Computed values

compound & space group & case & method & remark & highest spin magnetic moment among all atomic sites [μB] & experiment \\
\hline
tetragonal Sr$_{2}$BiVO$_{6}$ & I4mm & - & PBE+U & - & 0.000 & - \\
tetragonal K$_{3}$Ag$_{2}$MnF$_{9}$ & P4/mmm & - & PBE+U & - & 4.430 & - \\
Na2CoSnO4 & Pc & - & r2SCAN & - & 2.630 & - \\
TaVSe5 & I4mm & at 1 GPa & PBE & doubtful & 0.000 & - \\
tetragonal SrMnBi$_{2}$ & I$\bar{4}$m2 & +1.5% [110] uniaxial strain & r2SCAN & - & 4.099 & unstrained SrMnBi2 (I4/mmm): ordered moment = 3.75 μB (single crystal, for Mn, 10 K, single-crystal neutron diffraction) \\
tetragonal LaMnBiO & P4/nmm & under 4 GPa pressure & optB88-vdW+U & - & 4.310 & - \\
Mo4GaTe8 & F-43m & +2% biaxial strain in the (001) plane & PBEsol & - & 0.183 & - \\
hexagonal Ni$_{2}$NBr & P$\bar{6}$m2 & under 10 GPa pressure & HSE06 & - & 1.556 & - \\
orthorhombic VNbO$_{4}$ & Cmmm & - & HSE06 & - & 1.508 & - \\
NaFe3O2F6 & P21/c & - & PBE+U & - & 4.350 & - \\
LiCr2InF8 & I422 & +2.4% biaxial strain in the (001) plane, other dimensions held & LDA+U & - & 3.785 & - \\
CuZn$_{2}$I$_{6}$ & - & nanosheet & r2SCAN & doubtful & 0.360 & - \\